the Wannier-Mott model (on r2SCAN's masses and permittivity) run on perovskite-type RbNbO3 [Amm2] finished: Wannier exciton Bohr radius aX = 4.1 Å, Wannier-Mott exciton binding energy = 0.398 eV
r2SCAN+rVV10 run on Ba2Mo3Sb3 [P-6m2, #187] finished: net magnetization = 0.00 μ_B/atom
HSE06 run on spinel MgSc2Se4 finished: theoretical minimum direct band gap = 2.03 eV [experimental value: optical gap = 2.3 eV (a weak edge, below a stronger one near 2.8 eV, at 295 K, from a Tauc plot of absorption, on a powder)]
r2SCAN+rVV10 run on In2Pb4Sn [P-1, #2] finished: ρ_calc = 9.71 g/cm³, decomposition energy ΔEd (compound minus competing phases) = 38 meV per atom, cohesive energy (E_coh) = 2.99 eV atom⁻¹, D(EF) = 0.49 per eV per atom
r2SCAN run on AlF4Na [Pnc2, #30] finished: net magnetization = 0.00 μ_B/atom
r2SCAN+rVV10 with independent particles and HSE06's gap, at long wavelengths run on SrTiCl6 [P1] finished: zero-frequency birefringence at the independent-particle level = 0.058, n(0) (IPA) = 1.95
r2SCAN run on Hf7Al6 [R-3m] finished: net magnetization = 0.00 μ_B/atom
r2SCAN+rVV10, for the best-conducting or the mean polarisation run on CdHg2 [I4/mmm, #139] finished: first plasmon energy Ep (best-conducting or mean polarisation) = 7.20 eV
r2SCAN run on PdH [P63mc] finished: ρ_calc = 9.56 g/cm³, cohesive energy (E_coh) = 3.31 eV atom⁻¹, D(EF) = 0.224 per eV per atom [experimental value: PdH (Fm-3m): cohesive energy = 3.29 eV per atom]
r2SCAN+rVV10 run on Hf2In5C [R-3m] finished: average volume per atom = 21.4 A^3/atom
r2SCAN with independent particles and HSE06's gap, at 589 nm run on Hg6(PF6)Te4F3 [R3] finished: refractive-index anisotropy Δn at 589 nm (when below the direct energy gap) = 0.015, refractive index at 589 nm (for photon energies below the direct gap) = 2.12
r2SCAN+rVV10 run on NaCl-type INa, temperature: 300 finished: r2SCAN-BTE phonon thermal conductivity at 300 K, maximised over all directions = 2.14 W/(m·K), κL (avg., isotopically pure, 300 K, r2SCAN-BTE) = 2.14 W/(m·K), four-phonon (4ph) share of scattering among the phonons responsible for heat transport at 300 K from the Peierls–Boltzmann equation in r2SCAN = 32 %, phonon mean free path at which the normalized cumulative κL reaches 0.5 (BTE with r2SCAN, T = 300 K) = 19.0 nm, r2SCAN-BTE κl ∥ a at 300 K = 2.14 W/(m·K), κL along b at 300 K (r2SCAN, phonon BTE) = 2.14 W/(m·K) [experimental value: thermal conductivity = 1.33 W/(m K) (NaCl structure, 298 K)]